Computed values

With HISS, we obtain for rhombohedral Cd4PbS4Se in R3m a calculated min. direct gap of 2.401 eV.
With TASK, we obtain for hexagonal LiCaCO3F in P-6m2 a calculated min. direct gap of 6.418 eV.
Calculations on tetragonal In4AlPAs4 in I-4m2 with HSE06 yield a calculated min. direct gap of 0.952 eV and a directionally averaged hole effective mass (harmonic mean) of 0.133 m₀.
With PBE0-1/3, we obtain for monoclinic Cs5H3F2 in C2/m (+2.4% (001) biaxial strain, out-of-plane dimension fixed) a calculated min. direct gap of 5.173 eV.
Calculations on cubic VIrGe in F-43m with CAM-B3LYP yield a calculated min. direct gap of 4.211 eV.
Calculations on trigonal InAl2AsSb2 in P3m1 (at the lattice parameters of InGa2AsSb2) with r2SCAN yield a calculated min. direct gap of 0.226 eV.
Calculations on LuAgSSe in R-3m (-1.5% biaxial strain in the (11-20) plane) with HSE06 yield a calculated min. direct gap of 2.412 eV.
With HSE06, we obtain for GaB4P4Sb in I-4 a calculated min. direct gap of 2.388 eV.
With PBEsol, we obtain for rhombohedral SrCaO2 in R-3m a calculated min. direct gap of 3.506 eV.
Calculations on monoclinic Ba2LaBiO6 in C2/m (-4.5% axial strain along [010] at fixed cross-section) with HSE12 yield a calculated min. direct gap of 4.763 eV, a strain energy of 21.75 meV per atom and a uniaxial stress σ (positive in tension) of -9.595 GPa. In experiments on unstrained Ba2LaBiO6 (monoclinic double perovskite, C2/m), the optical gap is 1.77 eV (powder, diffuse reflectance).
Calculations on orthorhombic Fr2CuAgTiSe4 in C222 with HISS+SOC yield a calculated min. direct gap of 3.119 eV, a directionally averaged hole effective mass (harmonic mean) of 0.780 m₀, a polycrystalline shear modulus in the Voigt-Reuss-Hill approximation of 14.82 GPa, a Hill Young's modulus EH of 36.96 GPa, a ν_VRH of 0.247 and a longitudinal wave velocity of the polycrystalline aggregate of 2.731 km/s.
With BEEF-vdW, we obtain for Cd6Zn2SSe7 in P3m1 (+1.5% biaxial strain in the (0001) plane) a calculated min. direct gap of 0.588 eV.
Calculations on rhombohedral CdZn3Se3Te in R3m with GW (G₀W₀@r2SCAN) yield a calculated min. direct gap of 1.706 eV.
Calculations on tetragonal Pb3Sn2SeTe4 in I4mm (P = 3 GPa) with HSE06 yield a calculated min. direct gap of 0.229 eV.
With GW (G₀W₀@r2SCAN), we obtain for β-germanium nitride in P6_3/m (-3% (10-10) biaxial strain, out-of-plane dimension fixed) a calculated min. direct gap of 4.698 eV.
Calculations on orthorhombic MgHgO2 in Pmmn with r2SCANh (remark: doubtful) yield a calculated min. direct gap of 0.760 eV.
With r2SCAN+D3(BJ)-ATM, we obtain for rhombohedral CdMg3Te4 in R3m a calculated min. direct gap of 2.179 eV. When CdMg3Te4 (alloy, F-43m) is measured, the band gap is 2.8 eV (film).
With HSEsol, we obtain for PtS in P42/mmc (at 3 GPa) a calculated min. direct gap of 1.836 eV. Experimentally, PtS (P42/mmc) at ambient pressure has an optical gap of 0.8 eV (300 K, direct).
Calculations on monoclinic SrPb5Te6 in C2/m with r2SCAN yield a calculated min. direct gap of 1.421 eV.
Calculations on tetragonal ZrSnO4 in I-4m2 ((001)-plane biaxial strain: +0.8%) with PBEsol yield a calculated min. direct gap of 3.431 eV.
With QSGW, we obtain for spinel magnesium orthogermanate a calculated min. direct gap of 7.449 eV. Measurements on Mg2GeO4 (spinel, Fd-3m) find an optical gap of 5.1 eV (film, spectroscopic ellipsometry).
With LDA, we obtain for orthorhombic K2NaLiZn2Te4 in C222 a calculated min. direct gap of 1.312 eV.
With vdW-DF-C09, we obtain for trigonal Sc3In2GaN6 in P3m1 (under +1.12% shear between [1-100] and [0001]) a calculated min. direct gap of 1.312 eV.
Calculations on monoclinic KTlIn2Cl4 in P2/m (at the lattice parameters of RbTlIn2Cl4) with GW (G₀W₀@HSE06) yield a calculated min. direct gap of 3.731 eV.
Calculations on rhombohedral Cd5S4Se in R3m (P = 2 GPa) with HSE06 yield a calculated min. direct gap of 1.755 eV.
With HSE06, we obtain for MgBeGe2As4 in I-4 (on the lattice of MgBeGe2P4) a calculated min. direct gap of 1.540 eV.
With HSE06, we obtain for trigonal Cd2HgZn3Te6 in P3m1 a calculated min. direct gap of 1.224 eV.
Calculations on orthorhombic potassium metagallate in Pna2_1 with HISS yield a calculated min. direct gap of 5.941 eV, a polycrystalline shear modulus in the Voigt-Reuss-Hill approximation of 32.55 GPa, a Hill Young's modulus EH of 84.80 GPa, a ν_VRH of 0.303, a longitudinal wave velocity of the polycrystalline aggregate of 5.480 km/s and a shear sound speed (polycrystalline) of 2.916 km/s.
Calculations on Au2MgSiO4 in C2/m with LDA (VWN) yield a calculated min. direct gap of 0.564 eV.
With vdW-DF-cx, we obtain for monoclinic Ca2VAsO7 in Cm (uniaxially strained by +0.5% along [100]) a calculated min. direct gap of 3.732 eV.
With HSE06, we obtain for orthorhombic Ga3InAs2Sb2 in Pmm2 a calculated min. direct gap of 0.371 eV.
Calculations on rhombohedral rubidium iodate in R3m (at the lattice parameters of CsIO3) with AM05 yield a calculated min. direct gap of 3.252 eV. In experiments on unstrained RbIO3 (R3m), the band gap is 4.0 eV (powder).